formula; space group; case; method; remark; ionization potential [eV]; experiment
piemontite (Ca₂MnAl₂Si₃O₁₂(OH)); -; (001) slab, Ca (out of CaO) termination above 2 O, 2 O (out of O₂H), SiO, Si, Mn, O, CaO, O, O, Si, 2 O, 2 Al, 2 O, Si, O, O, CaO, O, Mn, Si, SiO, O₂H, 2 O, O, CaO and 2 Al, from the bulk band edges; HSE06; -; 6.71; -
RuSeS (111); P2₁3, no. 198; 3 Se termination above S, from the bulk band edges; r2SCAN; -; 6.34; -
galaxite (manganese aluminum oxide); -; (110) slab, half a plane of Al termination above O, from the bulk band edges; r2SCAN+U; -; 5.73; -
AgNiF₃ (130); Cmcm, no. 63; Ag termination above F, from the bulk band edges; HSE06; -; 7.11; -
antimony(III) sulfide (010); P1̄, no. 2; S termination above S and Sb, from the bulk band edges; r2SCAN+rVV10; -; 6.30; -
InSbS₃ (101); Pnma, no. 62; Sb termination above S and S, from the bulk band edges; HSE06; -; 5.28; -
KCuAlF6; Pnma; (010) surface, ending in half a plane of F over half a plane of AlF2, half a plane of F and KCuF2, from the bulk band edges; r2SCAN; -; 7.81; -
NiTi₂O₅ (001); Cmcm, no. 63; half a plane of NiO termination above O, from the bulk band edges; r2SCAN+U; -; 5.95; -
perovskite calcium tin oxide (100); -; 2 O termination above Ca, from the bulk band edges; r2SCAN; -; 7.27; CaSnO3 (Pnma): ionisation energy = 8.207 eV (film, 17 nm, in situ UPS)
NiIrF₆ (101̄0); P3̄1c, no. 163; NiF₄ termination above Ir₂F₄, from the bulk band edges; r2SCAN; -; 6.77; -
BaCuSeF (101); P4/nmm, no. 129; Se termination above CuF, from the bulk band edges; HSE06; -; 4.45; BaCuSeF (P4/nmm): ionisation energy = 5.17 eV (film, XPS/UPS)
SrSmCuS3; Pnma; (101) surface, ending in Cu over half a plane of S and S, from the bulk band edges; r2SCAN; 4f levels left out; 5.69; -
huntite-type holmium aluminum borate (011̄2); -; O termination above AlBO (out of HoAlB₂O₂), O and O, from the bulk band edges; HSE06; 4f levels left out; 8.63; -
Cd₂Zn₂TeSe₃ (301̄); C2, no. 5; Cd₂Zn₂TeSe₃ termination above Cd₂Zn₂TeSe₃, from the bulk band edges; HSE06; -; 6.05; -
MgCd₂ZnSe₄ (001); I4̄, no. 82; half a plane of CdZn termination above 2 Se, from the bulk band edges; r2SCAN+rVV10; -; 6.47; -
C₂H₄CuN₈O₂ (010); P1̄, no. 2; NH termination above N, from the bulk band edges; r2SCAN+rVV10; -; 6.73; -
Ba₅Se₄S (010); Immm, no. 71; Ba₅Se₄S termination above Ba₅Se₄S, from the bulk band edges; r2SCAN+rVV10; -; 4.61; -
HfVF₆ (100); Fm3̄m, no. 225; half a plane of F termination above HfVF₄, 2 F and HfVF₄, from the bulk band edges; r2SCAN+U; -; 5.30; -
LiPdGaF₆ (101̄0); P3̄1c, no. 163; half a plane of Pd₂F₄ termination above LiGaF₄, from the bulk band edges; r2SCAN; -; 7.89; -
FeNbF6; P-1; (-111) surface, ending in F over 2 F, from the bulk band edges; r2SCAN+U; -; 5.17; -
TlLuSe₂ (101̄4); R3̄m, no. 166; Se termination above TlLu, from the bulk band edges; HSE06; -; 4.22; -
Cd7ZnTe8; F-43m; (110) surface, ending in Te over half a plane of Cd4Te2 and Cd3ZnTe4, from the bulk band edges; HSE06; -; 5.88; -
Nd₃NiGaS₇ (101̄0); P6₃, no. 173; half a plane of Ni termination above 2 S, from the bulk band edges; r2SCAN; 4f levels left out; 5.80; -
Cu6Zn3Sn3Se4S8; Cm; (20-1) surface, ending in Cu4Se3S (out of Cu6Se4S2) over Zn3Sn3S6, from the bulk band edges; HSE06; -; 5.96; -